DFT results

Pd₂NiSn₄ intermetallic (space group R3̄m) was studied in HSE, where its theoretical band gap equals 0.00 eV.

CoAg₃Cu₂ intermetallic (space group C2/m) was studied in PET-OMat-S (machine-learned potential), where its heat of formation equals 0.21 eV/atom.

Within r²SCAN, a neutral vacant Ti site (next to 3 Mo, 8 Nb and 3 Ti) in Ti₅Nb₅Mo₂ intermetallic (space group C2/m) (36 atoms per supercell, pure elements as reference) is found to have a defect formation energy of 2.35 eV.

Within vdW-DF-C09, La₃Y₁₂Sc intermetallic (space group P4/mmm) is found to have a density of electronic states g(E) within roughly 0.4 eV on either side of the Fermi level of 1.529 states/eV per atom.

Within GGA-PBEsol, a substitutional N impurity at the O site in barium gold oxide (BaAuO₂) (space group P6₃/mmc) (1 out of 16) is found to have an energy of substitution of 3.70 eV.

lithium copper tantalum telluride (Li₂CuTaTe₄) (space group P4̄2m) was studied in HSE, where its volume equals 32.9 A^3/atom.

A substitutional I impurity at the Te site in tin ditelluride (space group Pa3̄) (1 out of 16) was studied in r²SCAN, where its energy of substitution equals -0.69 eV.

Within r²SCAN, a substitutional Na impurity at the Sc site in rock salt scandium monoselenide (space group Fm3̄m) (1 out of 16) is found to have a lattice parameter a of 5.477 Å, a ⟨d⟩ from the doped site to its 6 NNs of 2.777 Å and a per-atom volume change ΔV/V0 of 0.886 %.

Within GGA-PBEsol, the (110) surface of SrCaAuN (space group Cmcm) (10.8 Å film) is found to have a γ_surf of 1.03 J/m2.

The (100) surface of HfAu5 (space group C2/m) (17.6 Å film) was studied in GGA-PBEsol, where its γ_surf equals 1.27 J/m2.

Within rVV10, a neutral Se vacancy (site 3 of 7) in TaSn3SSe7 (space group Pm) (24-atom cell) is found to have a density of electronic states g(E) within roughly 0.4 eV on either side of the Fermi level of 0.372 states/eV per atom.

The (100) surface of BaS3 (space group Aea2) (13.7 Å film) was studied in GGA-PBEsol, where its E_vac − E_CBM equals 3.27 eV.

Within rev-vdW-DF2, the (100) surface of Pd2SeS3 (space group P21) (5.8 Å film) is found to have a theoretical direct band gap of 0.747 eV.

The (11-20) surface of LiLuSTe (space group P3m1) (12.2 Å film) was studied in LDA, where its ionization potential (IP) equals 5.29 eV.

Within GGA-PBEsol, the (110) surface plane of Mn₃Co intermetallic (space group P4/mmm) (thickness t = 5.9 Å) (remark: doubtful) is found to have a total magnetic moment per atom of 1.10 Bohr magnetons per atom.

Ti2Co (space group I4/mmm) was studied in r²SCAN, where its volume equals 14.4 A^3/atom. Measurements on Ti2Co (Fd-3m) find a volume of 12.70 Å³/atom (diffraction).

The (101) surface plane of VRh intermetallic (space group P4/mmm) (thickness t = 4.3 Å) was studied in HSE (remark: doubtful: the cells may differ in a second way, such as a distortion that only some of them made, so their differences needn't come from the stated change), where its WF equals 4.58 eV.

Within HSE03, the (110) surface of Sr3Mg2Au3Sn (space group Amm2) (8.2 Å film) is found to have a theoretical band gap of 0.00 eV.

Within r2SCAN+SOC, a substitutional Al impurity at the Zn site in La₂PdZn intermetallic (space group P2₁/m) (1 out of 8) is found to have a density of electronic states g(E) within roughly 0.4 eV on either side of the Fermi level of 0.913 states/eV per atom.

The (10-10) surface of MgSc4PtCu2 (space group R-3m) (4.0 Å film) was studied in HISS (remark: doubtful: it includes the strain energy of another functional's geometry), where its γ_surf equals 1.42 J/m2.

A substitutional Fe impurity at the Al site (site 2 of 5) in titanium trialuminide (space group I4/mmm) (4.17% Fe substitution) was studied in GGA-PBEsol, where its density of electronic states g(E) within roughly 0.4 eV on either side of the Fermi level equals 0.451 states/eV per atom, its spin polarization P close to the Fermi level equals 1.75 %, its M_tot per cell equals 1.749 Bohr magnetons and its largest local magnetic moment (spin contribution) equals 2.062 Bohr magnetons.

vanadium molybdenum silicide (VMoSi₄) (space group Cmme) was studied in HSE, where its density of electronic states g(E) within roughly 0.4 eV on either side of the Fermi level equals 0.257 states/eV per atom and its maximum zone-centre phonon frequency ω_max of the modelled cell equals 440.3 cm⁻¹.

Within BEEF-vdW, the (100) surface of RbNa2TaSe4 (space group I-42m) (3.8 Å film) (remark: doubtful: it includes the strain energy of another functional's geometry) is found to have a γ_surf of 0.26 J/m2.

The (001) surface plane of WIrCo₂ intermetallic (space group Cmcm) (thickness t = 8.3 Å) was studied in HSE (remark: doubtful: it includes the strain energy of another functional's geometry), where its γ_surf equals 2.50 J/m2.